DFT results

| Crystal | Symmetry | System | Method | Remark | Result | measured |
|---|---|---|---|---|---|---|
| K2CrO4 | Pnma | - | PBEsol | of the electrons alone, at long wavelengths | refractive index 1.68; birefringence 0.0198 | refractive index 1.74 (orthorhombic, at 589 nm, 298 K, anisotropic crystal) |
| orthorhombic FeYO3 | - | - | r2SCAN+U | - | energy of formation -2.87 eV/atom | - |
| LuPrSe3 | Cmcm, #63 | using the r2SCAN-rVV10 relaxed structure | PBE0 | 4f levels left out | theoretical band gap 1.73 eV | optical gap 1.56 eV (at an unstated temperature, by diffuse reflectance) |
| inverse Heusler CoFe2Si | - | - | vdW-DF-cx | - | volume 10.7 Å³/atom | - |
| α-quartz-type GaAsO4 | - | - | r²SCAN | - | energy of formation -1.63 eV/atom | formation enthalpy -240.6 kcal/mol (298 K) |
| cerussite (PbCO3) | - | - | HSE06 | - | theoretical least direct gap 4.92 eV | band gap 4.4 eV |
| EuB6 | Pm-3m | - | PBE+D3 | - | energy of formation -0.50 eV/atom | - |
| Ba6SbB3S12 | P2_1/c, #14 | - | revPBE | it relaxed far from the starting structure | energy of formation -1.38 eV/atom | - |